Computed values

Formula	Symmetry	System	Functional	Remark	Result	experiment
scheelite-type BaWO4	I41/a	-	PBE0	-	calculated band gap 6.99 eV	-
Au2CdSnTe4	I-42m	-	GGA-PBEsol	-	volume 32.5 Å³ per atom	-
Ga3PAs2	Cmc21	-	GGA-PBEsol	-	energy of formation -0.34 eV per atom	-
Ga3B4P7	I-4m2	-	r²SCAN	-	volume 15.0 Å³ per atom	-
CaMg5Se6	C2/m	at 2 GPa	HSE06+BSE	-	refractive index at 589 nm with excitons 2.673	-
VMo2AlN4	P3m1	-	HSE	doubtful: it includes the strain energy of another functional's geometry	energy of formation -0.64 eV per atom	-
ordered Ga0.5Al0.5N	R-3m	at 4.5 GPa	r²SCAN	-	change in volume -1.659 %	-
V2Ag	Fmmm	-	rev-vdW-DF2	-	volume 14.6 Å³ per atom	-
AuLaO2	R-3m	-	r²SCAN	-	density 7.889 g/cm³; mean distance to the nearest neighbour 2.114 Å; lattice constant a 3.875 Å; lattice constant c 17.86 Å; mean distance from the La site to its 6 nearest neighbours 2.439 Å	-
CsRbSnBrCl3I2	C2	-	GGA-PBEsol	-	energy of formation -1.38 eV per atom	-
CdHg2ZnTe4	Pmm2	-	optB86b-vdW	-	volume 33.7 Å³ per atom	-
In3As2Sb	I-4m2	-	PET-OMAD-S (machine-learned potential)	-	volume 30.3 Å³ per atom	-
Rh	P63/mmc	-	r²SCAN-L	-	volume 14.1 Å³ per atom	Rh (Fm-3m): volume 13.75 Å³/atom (diffraction)
BaPb3Se4	Cmmm	-	r²SCAN	-	volume 31.3 Å³ per atom	-
Zn3Al	P6_3/mmc	-	HSE	-	density of states within about 0.2 eV of the Fermi level 0.286 states/eV per atom	-
Mg2CdSc6In3	C2/m	+1.2% biaxial strain in the (100) plane	PET-MAD-S 1.6 (machine-learned potential)	-	lowest optical phonon at the zone centre (negative if imaginary) 43.17 cm⁻¹	-
Mo2WB6	R-3m	-	PET-OMat-S (machine-learned potential)	-	energy of formation -0.23 eV per atom	-
In3Pb	Pm-3m	-	HSE	doubtful: it includes the strain energy of another functional's geometry	energy of formation 0.00 eV per atom	-
CdMn2SnO6	R3	-	MACE-MPA-0 (machine-learned potential)	-	volume 12.0 Å³ per atom	-
Mg4CdZnO6	P-3m1	-	GGA-PBEsol	-	lowest optical phonon at the zone centre (negative if imaginary) 73.11 cm⁻¹; mean electronic relative permittivity 3.956; onset of strong absorption (10 per μm) 3.703 eV; reflectance at 589 nm 12.81 %; refractive index at 589 nm 2.115; extinction coefficient at 589 nm 0.001	-
FeB	Cmcm	-	r²SCAN+SOC	-	density of states within about 0.2 eV of the Fermi level 0.475 states/eV per atom; largest spin moment on one atom 2.038 μB; largest orbital moment on one atom, in size 0.022 μB	FeB (Pnma): ordered moment 1.1 μB (for Fe, 4 K, magnetisation)
CsBiIn2Br6	R3	-	r²SCAN+SOC	-	volume 41.5 Å³ per atom	-
BaMgZnGa2	I-4m2	+2% uniaxial strain along [110]	PBEsol+D3(BJ)	-	volume 22.1 Å³ per atom	-
InAl3P3As	Pmm2	-	r²SCAN	-	shear modulus (Hill average) 45.28 GPa; Young's modulus (Hill average) 114.5 GPa; Poisson's ratio (Hill average) 0.265; Vickers hardness (empirical estimate) 6.837 GPa; longitudinal speed of sound in a polycrystal 6.465 km/s	-
InClBr2	P1	-	HSE06+D3(BJ)	-	calculated band gap 3.97 eV	-
Ru6ZnGaSn4	P6/mmm	-	BLYP+SOC	-	density of states within about 0.4 eV of the Fermi level 1.135 states/eV per atom; largest spin moment on one atom 0.460 μB; largest orbital moment on one atom, in size 0.051 μB	-
TiPt2	Immm	-	HSE	-	energy of formation -1.03 eV per atom	-
InScCu4	F-43m	-	SCAN	-	calculated band gap 0.00 eV	-
ZnGa2GeN4	I-42m	-	GW (G0W0 from HSE06)	-	calculated band gap 3.41 eV	ZnGa2GeN4 (alloy, P63mc): band gap 3.02 eV
GaAl2As3	C222	-	PET-OMAD-S (machine-learned potential)	-	elastic Debye temperature 344.3 K	-
Pt5InAl4	P4/mmm	on the lattice of Rh5InAl4	optB86b-vdW	-	calculated band gap 0.00 eV	-
ZrSiC2	P6_3mc	-	r²SCAN+rVV10	doubtful: it includes the strain energy of another functional's geometry	energy of formation -0.13 eV per atom	-